| Formula | Space group | System | Theory | Remark | Result | experimental value |
|---|---|---|---|---|---|---|
| KNp2Se6 | Immm | - | GGA-PBEsol | - | volume 25.7 Å³ per atom | volume = 26.72 Å³/atom (296 K, diffraction) |
| TiCaBr5 | C2/c, monoclinic | - | HSE | - | largest spin moment on one atom 0.912 μB | - |
| Ni2LaMgAs2 | P-3m1, trigonal | - | DFT-LDA | - | density of states within about 0.2 eV of the Fermi level 0.520 states/eV per atom | - |
| RhSrCl6 | R-3m, rhombohedral | - | GGA-PBEsol | - | net magnetic moment 0.12 μB per atom | - |
| tin carbide (SnC) | P-4m2, tetragonal | - | r²SCAN | - | density 6.074 g/cm³; mean distance to the nearest neighbour 2.030 Å; lattice constant a 2.929 Å; lattice constant c 16.66 Å; mean distance from the Sn site to its 2 nearest neighbours 2.248 Å | - |
| Ru2O3 | Cmcm | on the lattice of Fe2O3 | PBEsol+DMFT | - | calculated band gap 0.00 eV | - |
| Mg2RbCsSbP | P-3m1, trigonal | - | GGA-PBEsol | - | volume 34.5 Å³ per atom | - |
| Zn4Hg3CdSe8 | P3m1, trigonal | (10-10)-plane biaxial strain: -0.8% | GW (G0W0 from r²SCAN) | - | calculated band gap 0.54 eV | - |
| SnInNaTe4 | I-4, tetragonal | - | r²SCAN | - | formation energy -0.50 eV per atom | - |
| LiFeBr2I2 | C2 | - | HSE | - | formation energy -1.01 eV per atom | - |
| Pd2NpSi2 | I4/mmm, tetragonal | - | GGA-PBEsol | - | net magnetic moment 0.00 μB per atom | - |
| CsScH2P2O8 | P21/c | +3% uniaxial strain along [100] | HSEsol+SOC | - | mean electron effective mass 0.98 electron masses | - |
| IrCo2PdGa4 | C2/m | C2/m order | HSE | - | net magnetic moment 0.37 μB per atom | - |
| monoclinic Pt3Si | - | (001)-plane biaxial strain: +0.75% | HSE | - | density of states within about 0.2 eV of the Fermi level 0.142 states/eV per atom | - |
| Mg2PbO4 | C2/m | - | MACE-MPA-0+D3(BJ) (machine-learned potential) | - | lowest optical phonon at the zone centre (negative if imaginary) 92.76 cm⁻¹ | - |
| Ca6Eu | R-3, rhombohedral | (0001)-plane biaxial strain: +1.2% | r²SCAN | - | spin polarisation near the Fermi level 14.23 %; largest spin moment on one atom 6.705 μB | - |
| β-Pt3Nb | - | - | HSE03 | - | density of states within about 0.4 eV of the Fermi level 0.367 states/eV per atom | - |
| Ir2Y7Te2 | Imm2, orthorhombic | (010)-plane biaxial strain: +1% | PET-OMAD-S (machine-learned potential) | - | energy relative to the unstrained cell 1.617 meV/atom; mean in-plane stress, positive in tension 0.983 GPa | - |
| Ce3CaSe4 | Cmmm, orthorhombic | - | WC | - | net magnetic moment 0.36 μB per atom | - |
| Ti3HfSe8 | C2/m, monoclinic | - | GGA-PBEsol | - | volume 21.6 Å³ per atom | - |
| Ga3In5As8 | Pmm2, orthorhombic | Pmm2 ordered phase, 54% dissimilar pairs | r²SCAN | - | volume 26.3 Å³ per atom | - |
| Al5Fe3 | P4/mmm, tetragonal | - | PET-OMat-S (machine-learned potential) | - | shear modulus (Hill average) 104.3 GPa; Young's modulus (Hill average) 253.8 GPa; elastic constant C11 267.6 GPa; elastic constant C12 102.2 GPa; elastic constant C13 99.20 GPa; elastic constant C33 214.8 GPa | - |
| PbSn2S3 | P-3m1 | -2.25% uniaxial strain along [1-100] | r²SCAN | - | lattice constant a 4.085 Å; lattice constant c 10.25 Å; density 5.980 g/cm³; mean distance to the nearest neighbour 2.901 Å; shortest distance from S to its first shell of neighbours 2.887 Å; longest distance from S to its first shell of neighbours 2.976 Å | - |
| Hf2VSSe5 | P3m1 | - | sX-LDA | - | largest spin moment on one atom 2.130 μB | - |
| WV3Ta2 | R-3m, rhombohedral | - | HSE | - | calculated band gap 0.00 eV | - |
| PtS2Cl6 | P-1, triclinic | P = 1 GPa | r²SCAN+rVV10 | doubtful | hole mass (harmonic mean over directions) 2.325 m_e | - |
| InVHf2 | P4/mmm, tetragonal | - | MACE-MPA-0 (machine-learned potential) | - | elastic constant C44 70.13 GPa; Poisson's ratio (Hill average) 0.302; longitudinal speed of sound in a polycrystal 4.114 km/s; transverse speed of sound in a polycrystal 2.190 km/s; elastic Debye temperature 269.3 K | - |
| Hf5Se3S | Cm, monoclinic | - | MACE-MPA-0 (machine-learned potential) | - | bulk modulus 83 GPa | - |
| SnZn2Fe3 | P-3m1, trigonal | - | PET-OMat-S (machine-learned potential) | - | elastic constant C11 140.7 GPa; elastic constant C12 46.01 GPa; elastic constant C13 10.45 GPa; elastic constant C33 124.1 GPa; elastic constant C44 1.55 GPa | - |
| C20H20F6O4PS12 | P-1 | -0.75% uniaxial strain along [010] | HSE06+D3(BJ) | - | calculated band gap 0.00 eV | - |
| Al4Hf2Y | I4/mmm, tetragonal | +1.6% biaxial strain parallel to (001), zero out-of-plane strain | GGA-PBEsol | - | density of states within about 0.2 eV of the Fermi level 0.834 states/eV per atom; energy relative to the unstrained cell 7.401 meV/atom; mean in-plane stress, positive in tension 3.681 GPa | - |
| KLaZrSnO6 | P-42c | - | HSE | - | calculated band gap 4.87 eV | - |